{"compound": "SnPt3Se8", "space_group": "P-3m1", "method": "r2SCAN-L", "remark": "doubtful: it includes the strain energy of another functional's geometry", "energy of formation [eV/atom]": -0.40}
{"compound": "lead cadmium tin sulfide (Pb2CdSn2S5)", "space_group": "R-3m", "method": "PET-OMat-S (machine-learned potential)", "remark": "without LO-TO splitting", "top optical phonon [cm-1]": 230}
{"compound": "C13H11Br2N2Sb", "space_group": "Cm", "system": "(001) biaxial strain, ε = -0.8%", "method": "r²SCAN", "volume [Å³/atom]": 13.0, "measured": "unstrained C13H11Br2N2Sb (Cm): volume 12.23 Å³/atom (120 K, diffraction)"}
{"compound": "khatyrkite (Al2Cu)", "method": "OFR2", "density of states within about 0.4 eV of the Fermi level [states/eV per atom]": 0.336}
{"compound": "LiICl2", "space_group": "P6_3/mmc", "system": "P = 1 GPa", "method": "HSE06", "theoretical smallest direct gap [eV]": 1.922, "hole mass (harmonic mean over directions) [m_e]": 0.880, "median energy of the optical transitions [eV]": 9.080}
{"compound": "Mn-W-Co compound MnWCo3", "space_group": "Cc", "method": "PET-OMat-S (machine-learned potential)", "lowest optical phonon at the zone centre (negative if imaginary) [cm⁻¹]": 67.37}
{"compound": "strontium tantalum oxide (SrTa2O6)", "space_group": "P4/mmm", "system": "+2% biaxial strain parallel to (001), zero out-of-plane strain", "method": "r²SCAN", "remark": "doubtful", "mean electron mass [m_e]": 0.45}
{"compound": "RbCrSe2", "space_group": "R-3m", "system": "spins up-up-down-down", "method": "SCAN0", "theoretical band gap [eV]": 3.07}